Calculated properties

We ran DFT-r2SCAN on the (001) facet of TaTi₂Sr₂KN₆ (P4/nmm) and found that its ionization potential is 2.69 eV. We ran DFT-HSE06 on lambda-tantalum pentoxide and found that its calculated E_g (direct) is 3.75 eV and its calculated band gap in the presence of spin-orbit coupling is 3.72 eV. Measurements on Ta2O5 (Amm2) find a band gap of 4.0 eV (powder, diffuse reflectance). Measurements on Ta2O5 (phase not stated) find a band gap of 4.0 eV (approximate). We ran DFT-r2SCAN on RuAl6 (Cmcm) and found that its formation energy per atom is -0.35 eV atom⁻¹. We ran r²SCAN+rVV10 on BaGe(BO3)2 (R-3) and found that its density is 4.68 g cm⁻³, its signed distance to the hull of all other phases (positive above) is 23 meV/atom and its atomisation energy per atom is 6.19 eV atom⁻¹. When Li₂As₇Te₁₂ (C2/m) is calculated with DFT-r2SCAN, the net spin moment is 0.00 μB/atom. We ran r²SCAN+rVV10 on ordered Mg₀.₄Cd₀.₆Te₀.₂S₀.₈ (I4̄m2) and found that its cell volume per atom is 25.6 Å^3/atom. We ran DFT-r2SCAN on CdCu₂SiTe₄ (Pmn2₁) and found that its density is 5.77 g cm⁻³, its signed distance to the hull of all other phases (positive above) is 13 meV/atom and its atomisation energy per atom is 3.05 eV atom⁻¹. When CdCu2SiTe4 (tetragonal, I-42m) is measured, the density is 5.8811 g/cm³ (calculated from X-ray cell). When La₃NTe (P6₃/mmc) is calculated with r²SCAN+rVV10, the formation energy per atom is -1.31 eV atom⁻¹. When Ga₃Ni₃Ge₄ (Im3̄m) is calculated with DFT-r2SCAN, the formation energy per atom is -0.13 eV atom⁻¹. When CuSb16F47 (P1) (no spin) is calculated with optB86b-vdW, the formation energy per atom is -2.31 eV atom⁻¹. We ran DFT-r2SCAN on Sc5Ta2C6Br (R-3m) and found that its density is 6.61 g cm⁻³, its signed distance to the hull of all other phases (positive above) is 41 meV/atom, its atomisation energy per atom is 6.82 eV atom⁻¹ and its total density of states (TDOS) at E_F is 0.09 per eV per atom. We ran DFT-HSE06 on Zn₃Ba₂Cs₂P₄ (P3̄m1) and found that its calculated band gap E_g is 0.50 eV. When La2AgSb3O11 (Pn-3) is calculated with DFT-PBEsol, the calculated band gap E_g is 0.29 eV. We ran RPBE on the (100) facet of rocksalt niobium carbide (Fm3̄m) and found that its adsorption energy of intact H₂O (RPBE) is -0.24 eV. We ran r²SCAN+D4 on Bi2OS2 (Cmcm) and found that its cell volume per atom is 21.8 Å^3/atom. When the (11-1) surface of ThHfO4 (P2/c) is calculated with r²SCAN+rVV10, the surface energy σ is 1.23 J/m^2. When BaGe (Cmcm) is calculated with DFT-r2SCAN, the formation energy per atom is -0.72 eV atom⁻¹. We ran DFT-r2SCAN on interstitial H in PaGa3 (P63/mmc) and found that its E_b of one added H atom is -0.32 eV, its effective volume of one added hydrogen atom is 3.4 Å3 and its total magnetic moment of the cell with one extra H atom relative to the pristine cell is 0.00 μ_B. When IrS2 (Pnma) is calculated with DFT-r2SCAN, the cell volume per atom is 16.8 Å^3/atom. In experiments on IrS2 (Pnma), the volume is 16.54 Å³/atom (diffraction). We ran r²SCAN, against HSE06's band edges on C on N's site in ZnTiN2 (Pna21) and found that its classical capture barrier is 2.66 eV. When the (112) facet of NiCu₂Si (I4̄m2) (spin-paired calculation) is calculated with DFT-r2SCAN, the workfunction is 4.96 eV. We ran DFT-r2SCAN on Bi₄CoMn₄ (C2/m) and found that its formation energy per atom is 0.01 eV atom⁻¹. When Nb₈KO₁₄ (P2/m) is calculated with DFT-r2SCAN, the density is 5.44 g cm⁻³, the signed distance to the hull of all other phases (positive above) is 66 meV/atom, the atomisation energy per atom is 6.61 eV atom⁻¹ and the total density of states (TDOS) at E_F is 0.11 per eV per atom. When thortveitite-type scandium pyrogermanate is calculated with DFT-r2SCAN, the bulk modulus K is 155 GPa.